Calculated properties

Within r²SCAN+D3(BJ), Ge2BiAsSe2 (space group Cm) (1/1 superlattice) is found to have an average volume per atom of 26.9 A^3/atom. In the lab, NaTiS2 (R-3m) shows a volume of 17.87 Å³/atom (diffraction). sodium titanium disulfide (space group P-3m1) was studied in HSE, where its average volume per atom equals 17.9 A^3/atom. SrLaLiSTe2 (space group Cmcm) was studied in GGA-PBEsol, where its average volume per atom equals 28.2 A^3/atom. Within HISS, Ta6WIr5 (space group Cmmm) is found to have an average volume per atom of 16.0 A^3/atom. Within GGA-PBEsol, HfTiV4Mo2N4 (space group Pmm2) (1/1 superlattice) is found to have an average volume per atom of 11.4 A^3/atom. Within LDA, ZrTiS4 (space group C2/m) is found to have an average volume per atom of 19.1 A^3/atom. InGa3P2As2 (space group P-4m2) was studied in GFN1-xTB (tight binding), where its average volume per atom equals 23.8 A^3/atom. Within GGA-PBEsol, Cr2Ru3Rh3Zn4 (space group Pmmm) (2 + 2 superlattice) is found to have an average volume per atom of 13.0 A^3/atom. YLuGe2 (space group Pmma) (1 + 1 superlattice) was studied in optB88-vdW (remark: doubtful: the cell isn't fully relaxed), where its average volume per atom equals 22.4 A^3/atom. Within HSE, Ba2Sr2SbBiO (space group I4mm) (1/1 superlattice) is found to have an average volume per atom of 34.8 A^3/atom. Hf2ZrTaW4Si4 (space group Aem2) (2/2 superlattice) was studied in r²SCAN, where its average volume per atom equals 15.9 A^3/atom. Within r²SCAN, BaPtSnGe2 (space group I4mm) is found to have an average volume per atom of 23.5 A^3/atom.